Calculated properties

anatase (TiO2), (110) surface plane, 6.7 Å film by DFT-r2SCAN → VBM depth below vacuum 6.8 eV [measured: TiO2 (anatase, I41/amd): ionisation energy 7.3 eV (valence band maximum relative to vacuum)]
rock-salt AgCl (space group Fm-3m), (110) surface, 9.6 Å film by DFT-PBEsol → VBM depth below vacuum 5.5 eV [measured: AgCl (Fm-3m): ionisation energy 7.55 eV (UPS)]
high-temperature LaBO3(010), 10.3 Å film by DFT-HSE06 → VBM depth below vacuum 7.5 eV
Mo1 Se2 Te2 W1 (space group Pmn21), 2D sheet, 1 layer by r²SCAN+rVV10 (remark: doubtful) → VBM depth below vacuum 4.9 eV
InGaAsSb (space group P3m1), (11-20) surface, 10.7 Å film by optB88-vdW → VBM depth below vacuum 5.0 eV
Na3PN2O6 (space group Imm2), (010) surface, 5.2 Å film by HSE06@PBE → VBM depth below vacuum 6.4 eV
Al2 As3 B1(11-20) (space group P3m1), 3.8 Å film by DFT-HSE06 → VBM depth below vacuum 5.9 eV
Hf1 O4 Ti1(001) (space group P-421m), 12.3 Å film by DFT-PBE → VBM depth below vacuum 5.2 eV
Hf2 S6 Zr1 (space group R-3), 2D sheet, 1 layer by DFT-PBE → VBM depth below vacuum 6.4 eV
As1 Ga5 P4(010) (space group Cm), 7.9 Å film by DFT-PBE → VBM depth below vacuum 5.3 eV
S2 Sb2 Sn1 Te2 (space group R3m), 2D sheet, 2 layers by DFT-HSE06 (remark: doubtful: the step to a band edge, which was taken from another method's bands, may not hold here) → VBM depth below vacuum 5.4 eV
Pb1 Se1 (space group Cmcm), 2D sheet, 2 layers by PBE0@PBE → VBM depth below vacuum 5.2 eV
In5 P3 Sb2(100) (space group I-4m2), 6.5 Å film by DFT-r2SCAN → VBM depth below vacuum 4.8 eV
Ge2SSe (space group P21/m), sheet, 4 layers by HSE06@PBE → VBM depth below vacuum 5.0 eV [measured: Ge2SSe (alloy, Pnma): ionisation energy 5.6 eV (XPS)]
Mo3TeSe5, sheet by HSE06@PBE (remark: doubtful) → VBM depth below vacuum 5.5 eV
Bi1 Sb1 Te3, 2D sheet by PBE+D3 → VBM depth below vacuum 5.2 eV